First-principles data

With MACE-MPA-0+D3(BJ) (machine-learned potential), we obtain for ordered MgBr₀.₅I₁.₅ (Pm, monoclinic) (uniaxial strain ε = -3% along [010]) (remark: without LO-TO splitting) a top optical phonon of 280 cm⁻¹.

Calculations on Ca₂MgO₃ (P3̄m1, trigonal) with rigid-ion Morse (force field) (remark: without LO-TO splitting) yield a top optical phonon of 626 cm⁻¹.

Calculations on Ga₅N₄Sb (Imm2, orthorhombic) with r²SCAN (remark: without LO-TO splitting) yield a top optical phonon of 663 cm⁻¹.

With GGA-PBEsol, we obtain for RuAgO3 (Pmmm) (remark: without LO-TO splitting) a top optical phonon of 813 cm⁻¹.

With r²SCAN, we obtain for Mg₃BN₃ (P6₃/m, hexagonal) (remark: without LO-TO splitting) a top optical phonon of 1003 cm⁻¹.

With GGA-PBEsol, we obtain for CdInBiTe (R3m, rhombohedral) (remark: without LO-TO splitting) a top optical phonon of 150 cm⁻¹.

Calculations on L10 AuCu (P4/mmm) (+2% uniaxial strain along [100]) with EAM (force field) (remark: without LO-TO splitting) yield a top optical phonon of 213 cm⁻¹.

Calculations on Ru₂RhAl₃ (Cmmm, orthorhombic) with PET-OMat-S (machine-learned potential) (remark: without LO-TO splitting) yield a top optical phonon of 334 cm⁻¹.

With DFT-LDA, we obtain for ScPb (Cmcm, orthorhombic) (remark: without LO-TO splitting) a top optical phonon of 215 cm⁻¹.

Calculations on Ge₂S₃ (R3̄, rhombohedral) (uniaxial strain ε = -1% along [0001]) with r2SCAN+rVV10 (remark: without LO-TO splitting) yield a top optical phonon of 312 cm⁻¹.

With r2SCAN+D3(BJ), we obtain for ordered Ga₀.₈₇₅Al₀.₁₂₅S (P3m1, trigonal) (uniaxial strain ε = +0.5% along [112̄0]) (remark: without LO-TO splitting) a top optical phonon of 464 cm⁻¹.

With r2SCAN+D3(BJ)-ATM, we obtain for Rb₂AgAsF₆ (Fm3̄m, cubic) (lattice parameters set to Rb₂NaAsF₆ values) (remark: without LO-TO splitting) a top optical phonon of 527 cm⁻¹.

Calculations on CaCu (Cmcm, orthorhombic) with GGA-PBEsol (remark: without LO-TO splitting) yield a top optical phonon of 202 cm⁻¹.

Measurements on SiC (3-layer polytype, F-43m) at ambient pressure find a highest zone-centre phonon of 795 cm⁻¹ (Raman). With r²SCAN, we obtain for SiC (I2₁2₁2₁, orthorhombic) (at 20 GPa) (remark: without LO-TO splitting) a top optical phonon of 951 cm⁻¹.

Calculations on ZrNiCuSi₂ (I4̄m2, tetragonal) with HISS (remark: without LO-TO splitting) yield a top optical phonon of 519 cm⁻¹.

Calculations on AgGaSTe (I2₁2₁2₁, orthorhombic) with MACE-MPA-0 (machine-learned potential) (remark: without LO-TO splitting) yield a top optical phonon of 287 cm⁻¹.

Calculations on Ca₄BiSe₂I (I4/mmm, tetragonal) with r²SCAN (remark: without LO-TO splitting) yield a top optical phonon of 210 cm⁻¹.

Calculations on Cs3Au2I (Immm) (-1% uniaxial strain along [001]) with PET-OMat-S (machine-learned potential) (remark: without LO-TO splitting) yield a top optical phonon of 70 cm⁻¹.

Calculations on Zr₂AgAl (Pmm2, orthorhombic) with GGA-PBEsol (remark: without LO-TO splitting) yield a top optical phonon of 278 cm⁻¹.

With GGA-PBEsol, we obtain for SrCa2Si (P4/mmm) (remark: without LO-TO splitting) a top optical phonon of 214 cm⁻¹.

With SOGGA, we obtain for PtCd₂ (Fm3̄m, cubic) (remark: without LO-TO splitting) a top optical phonon of 146 cm⁻¹.

Calculations on CaPdH2 (R-3m) with vdW-DF-cx (remark: without LO-TO splitting) yield a top optical phonon of 1846 cm⁻¹.

Calculations on Sr2Ag2SeTeF2 (P4mm) with AM05 (remark: without LO-TO splitting) yield a top optical phonon of 279 cm⁻¹.

Calculations on TaPtGe (P2₁/m, monoclinic) with HSE (remark: without LO-TO splitting) yield a top optical phonon of 253 cm⁻¹.

With SevenNet-l3i5 (machine-learned potential), we obtain for Au4GeBi2S (I-42m) (on the lattice of In4GeBi2S) (remark: without LO-TO splitting) a top optical phonon of 262 cm⁻¹.

With SevenNet-l3i5 (machine-learned potential), we obtain for Lu₂InSn₃O₆ (C2/m, monoclinic) (-3% (010) biaxial strain) (remark: without LO-TO splitting) a top optical phonon of 512 cm⁻¹.

Calculations on Ba₂CdF₆ (P3̄m1, trigonal) (lattice parameters set to Ba₂MgF₆ values) with GGA-PBEsol (remark: without LO-TO splitting) yield a top optical phonon of 505 cm⁻¹.

With MACE-MPA-0 (machine-learned potential), we obtain for La₃CoSb (Pm3̄m, cubic) (remark: without LO-TO splitting) a top optical phonon of 138 cm⁻¹.

Calculations on Si₂Ge₃C (Imm2, orthorhombic) (-0.5% (001) biaxial strain) with r²SCAN (remark: without LO-TO splitting) yield a top optical phonon of 655 cm⁻¹.

Calculations on MgCu₂S₂Se (I4̄m2, tetragonal) with PET-MAD-S 1.6 (machine-learned potential) (remark: without LO-TO splitting) yield a top optical phonon of 349 cm⁻¹.

With HSE, we obtain for ZnAl₂GeN₄ (Pm, monoclinic) (remark: without LO-TO splitting) a top optical phonon of 840 cm⁻¹.

With r²SCAN, we obtain for SrCaS2O8 (R-3) (remark: without LO-TO splitting) a top optical phonon of 1179 cm⁻¹.